DFT results

WNbS3Se (P3m1) by optB88-vdW (remark: without LO-TO splitting) → highest Γ-point phonon frequency 408 1/cm
In2GaSb3 (indium gallium antimonide) (#9) by PBE (remark: without LO-TO splitting) → highest Γ-point phonon frequency 197 1/cm
GeO, free-standing 2D crystal by r2SCAN (remark: without LO-TO splitting) → highest Γ-point phonon frequency 705 1/cm
CaSrHf2O6 (Amm2) by MACE-MPA-0 (machine-learned potential) (remark: without LO-TO splitting) → highest Γ-point phonon frequency 804 1/cm
Cd3SiO (#221) by SevenNet-l3i5 (machine-learned potential) (remark: without LO-TO splitting) → highest Γ-point phonon frequency 366 1/cm
ilmenite MgTiO3 by rigid-ion Morse (force field) (remark: without LO-TO splitting) → highest Γ-point phonon frequency 797 1/cm; vs experiment: highest zone-centre phonon = 714 cm⁻¹ (powder, 293 K, Raman spectroscopy)
hexagonal-diamond Ge (#194) by Tersoff (force field) (remark: without LO-TO splitting) → highest Γ-point phonon frequency 330 1/cm; vs experiment: highest zone-centre phonon = 299 cm⁻¹ (4-layer polytype, powder, Raman)
Pb2Sn2SeTe3 (#123) by MACE-MPA-0 (machine-learned potential) (remark: without LO-TO splitting) → highest Γ-point phonon frequency 137 1/cm
In2TeSe (R3m) by PBE+D3(BJ) (remark: without LO-TO splitting) → highest Γ-point phonon frequency 206 1/cm
CdMg4S4Te (R3m) by PET-OMat-S (machine-learned potential) (remark: without LO-TO splitting) → highest Γ-point phonon frequency 369 1/cm
MgGeNAs (#156) by r2SCAN (remark: without LO-TO splitting) → highest Γ-point phonon frequency 703 1/cm
RbKMg2F6 (Fm-3m) by PBE (remark: without LO-TO splitting) → highest Γ-point phonon frequency 453 1/cm
MgZnO2 (magnesium zinc oxide) (#166), -1% uniaxial strain along [1-100] by PET-OMAD-S (machine-learned potential) (remark: without LO-TO splitting) → highest Γ-point phonon frequency 538 1/cm
GeSi7 (#6) by PET-OMat-S (machine-learned potential) (remark: without LO-TO splitting) → highest Γ-point phonon frequency 496 1/cm
Ba2ZrSnO6 (barium zirconium tin oxide) (#225), at 6 GPa by MACE-MPA-0 (machine-learned potential) (remark: without LO-TO splitting) → highest Γ-point phonon frequency 768 1/cm
InLiO (C2/m) by SevenNet-0 (machine-learned potential) (remark: without LO-TO splitting) → highest Γ-point phonon frequency 609 1/cm
KLi6BiO6 (potassium lithium bismuth oxide) (#166) by PBE (remark: without LO-TO splitting) → highest Γ-point phonon frequency 550 1/cm
TiNbO4 (titanium niobium oxide) (#115) by MACE-MPA-0 (machine-learned potential) (remark: without LO-TO splitting) → highest Γ-point phonon frequency 543 1/cm
HfSi2GeO8 (P-1) by PBEsol (remark: without LO-TO splitting) → highest Γ-point phonon frequency 854 1/cm
MoP (molybdenum phosphide) (#187), -1.5% biaxial strain in the (0001) plane by PBE (remark: without LO-TO splitting) → highest Γ-point phonon frequency 408 1/cm; vs experiment: unstrained MoP (P-6m2): highest zone-centre phonon = 409 cm⁻¹ (single crystal, Raman at room temperature)
WTe2, sheet, +0.5% biaxial strain in its plane by PBEsol (remark: without LO-TO splitting) → highest Γ-point phonon frequency 248 1/cm
Cd2HgS3 (cadmium mercury sulfide) (#119) by revPBE (remark: without LO-TO splitting) → highest Γ-point phonon frequency 259 1/cm
BaAl2HfO6 (barium aluminum hafnium oxide) (#123), at 5 GPa by PET-MAD-S 1.6 (machine-learned potential) (remark: without LO-TO splitting) → highest Γ-point phonon frequency 902 1/cm
rock-salt AgBr (#225) by LDA (remark: without LO-TO splitting) → highest Γ-point phonon frequency 99 1/cm; vs experiment: highest zone-centre phonon = 85 cm⁻¹ (25 K, far-infrared reflection)
BaS2 (barium sulfide) (#139) by PBE (remark: without LO-TO splitting) → highest Γ-point phonon frequency 473 1/cm; vs experiment: BaS2 (C2/c): highest zone-centre phonon = 474 cm⁻¹ (nanostructure, Raman)
PbBiScTe4 (I-4m2) by PET-MAD-S 1.6 (machine-learned potential) (remark: without LO-TO splitting) → highest Γ-point phonon frequency 230 1/cm
CoAl5 (R-3c) by PET-OMat-S (machine-learned potential) (remark: without LO-TO splitting) → highest Γ-point phonon frequency 404 1/cm
TiS (titanium sulfide) (#194) by PBE (remark: without LO-TO splitting) → highest Γ-point phonon frequency 343 1/cm
Ti3SiC4 (#215) by PET-OMat-S (machine-learned potential) (remark: without LO-TO splitting) → highest Γ-point phonon frequency 680 1/cm
rutile SnO2 by PBEsol (remark: without LO-TO splitting) → highest Γ-point phonon frequency 734 1/cm; vs experiment: highest zone-centre phonon = 782 cm⁻¹ (rutile, single crystal, B2g, Raman active)
GeCSi10 (#8) by PET-MAD-S 1.6 (machine-learned potential) (remark: without LO-TO splitting) → highest Γ-point phonon frequency 670 1/cm
AlB2-type HfB2, at 4 GPa by PET-OMAD-S (machine-learned potential) (remark: without LO-TO splitting) → highest Γ-point phonon frequency 782 1/cm